Simulation summary

According to Boltzmann equation in r2SCAN, MnPt3O8 (space group P2/m) has a r2SCAN BTE coherent share of κ_lat at 300 K of 0.46 % and a mean fractional phonon linewidth at T = 300 K from r²SCAN Boltzmann transport calculations of 0.54 %. According to Boltzmann equation in r2SCAN+rVV10, Ba8AgP5 (space group P21/m) has a r2SCAN BTE coherent share of κ_lat at 300 K of 28.00 %, a κ_L anisotropy (max/min) at 300 K from the r²SCAN phonon BTE of 1.81, a lowest principal lattice thermal conductivity at 300 K from the phonon Boltzmann equation with r2SCAN force constants of 0.52 W/m·K, a mean fractional phonon linewidth at T = 300 K from r²SCAN Boltzmann transport calculations of 3.50 % and an average κ_lat (r2SCAN+vdW, 300 K) of 0.70 W/m·K. According to Boltzmann equation in r2SCAN+rVV10, MgCdGe2As4 (space group No. 82) has a r2SCAN BTE coherent share of κ_lat at 300 K of 0.88 %, a κ_L anisotropy (max/min) at 300 K from the r²SCAN phonon BTE of 1.07, a lowest principal lattice thermal conductivity at 300 K from the phonon Boltzmann equation with r2SCAN force constants of 8.06 W/m·K, a mean fractional phonon linewidth at T = 300 K from r²SCAN Boltzmann transport calculations of 0.87 % and an average κ_lat (r2SCAN+vdW, 300 K) of 8.4 W/m·K. Experimentally, In0.25Ga0.75N (alloy, P63mc) has a thermal conductivity of 2.8 W/(m K) (film, 608 nm, 295 K, time-domain thermoreflectance). At the Boltzmann equation in r2SCAN level, ordered In0.25Ga0.75N (space group No. 31) shows a r2SCAN BTE coherent share of κ_lat at 300 K of 0.00 %, a κ_L anisotropy (max/min) at 300 K from the r²SCAN phonon BTE of 1.22, a lowest principal lattice thermal conductivity at 300 K from the phonon Boltzmann equation with r2SCAN force constants of 67.63 W/m·K, a mean fractional phonon linewidth at T = 300 K from r²SCAN Boltzmann transport calculations of 0.20 % and a r²SCAN-calculated mean κ_ph at 300 K of 75.6 W/m·K. According to Boltzmann equation in r2SCAN, barium digermanate (space group No. 64) has a r2SCAN BTE coherent share of κ_lat at 300 K of 6.80 %, a κ_L anisotropy (max/min) at 300 K from the r²SCAN phonon BTE of 2.71, a lowest principal lattice thermal conductivity at 300 K from the phonon Boltzmann equation with r2SCAN force constants of 2.41 W/m·K, a mean fractional phonon linewidth at T = 300 K from r²SCAN Boltzmann transport calculations of 1.73 % and a r²SCAN κ_l,avg at T = 300 K and grain size d = 20 nm of 2.2 W/m·K. According to Boltzmann equation in r2SCAN+rVV10, Tl2BaSnTe4 (space group I-42d) has a r2SCAN BTE coherent share of κ_lat at 300 K of 27.53 % and a mean fractional phonon linewidth at T = 300 K from r²SCAN Boltzmann transport calculations of 4.27 %. At the Boltzmann equation in r2SCAN level, ordered Sn0.5Ge0.5Te (space group No. 9) shows a r2SCAN BTE coherent share of κ_lat at 300 K of 9.18 %, a κ_L anisotropy (max/min) at 300 K from the r²SCAN phonon BTE of 1.53, a lowest principal lattice thermal conductivity at 300 K from the phonon Boltzmann equation with r2SCAN force constants of 1.09 W/m·K, a mean fractional phonon linewidth at T = 300 K from r²SCAN Boltzmann transport calculations of 2.58 % and an average κ_L at 300 K (BTE, r2SCAN) of 1.46 W/m·K. At the Boltzmann equation in r2SCAN level, CaAs2O6 (space group No. 15) shows a r2SCAN BTE coherent share of κ_lat at 300 K of 17.41 %, a κ_L anisotropy (max/min) at 300 K from the r²SCAN phonon BTE of 2.27, a minimum over directions of the r2SCAN lattice thermal conductivity (LTC) at 300 K of 1.60 W/m·K, a mean fractional phonon linewidth at T = 300 K from r²SCAN Boltzmann transport calculations of 3.31 % and an average κ_L at 300 K (BTE, r2SCAN) of 2.28 W/m·K. At the Boltzmann equation in r2SCAN level, MgNb4O10 (space group P1) shows a r2SCAN BTE coherent share of κ_lat at 300 K of 6.61 %, a κ_L anisotropy (max/min) at 300 K from the r²SCAN phonon BTE of 1.45, a lowest principal lattice thermal conductivity at 300 K from the phonon Boltzmann equation with r2SCAN force constants of 5.11 W/m·K, a r2SCAN average phonon linewidth-to-frequency ratio at 300 K of 1.7 % and a r²SCAN-calculated mean κ_ph at 300 K of 6.05 W/m·K. According to Boltzmann equation in r2SCAN+rVV10, ZnGa4P4S (space group No. 44) has a r2SCAN BTE coherent share of κ_lat at 300 K of 0.85 %, a κ_L anisotropy (max/min) at 300 K from the r²SCAN phonon BTE of 1.23, a lowest principal lattice thermal conductivity at 300 K from the phonon Boltzmann equation with r2SCAN force constants of 32.43 W/m·K, a mean fractional phonon linewidth at T = 300 K from r²SCAN Boltzmann transport calculations of 0.77 % and an average κ_lat (r2SCAN+vdW, 300 K) of 37.0 W/m·K. According to Boltzmann equation in r2SCAN, InAlO3 (space group Pnma) has a r2SCAN BTE coherent share of κ_lat at 300 K of 2.25 %, a κ_L anisotropy (max/min) at 300 K from the r²SCAN phonon BTE of 2.07, a minimum over directions of the r2SCAN lattice thermal conductivity (LTC) at 300 K of 10.3 W/m·K, a mean fractional phonon linewidth at T = 300 K from r²SCAN Boltzmann transport calculations of 1.23 % and an average κ_L at 300 K (BTE, r2SCAN) of 14.71 W/m·K. According to Boltzmann equation in r2SCAN+rVV10, NiAs-type MgTe (space group P63/mmc) has a r2SCAN BTE coherent share of κ_lat at 300 K of 4.57 %, a κ_L anisotropy (max/min) at 300 K from the r²SCAN phonon BTE of 1.49, a lowest principal lattice thermal conductivity at 300 K from the phonon Boltzmann equation with r2SCAN force constants of 2.52 W/m·K, a mean fractional phonon linewidth at T = 300 K from r²SCAN Boltzmann transport calculations of 4.62 % and an average κ_L at 300 K (BTE, r2SCAN) of 2.93 W/m·K.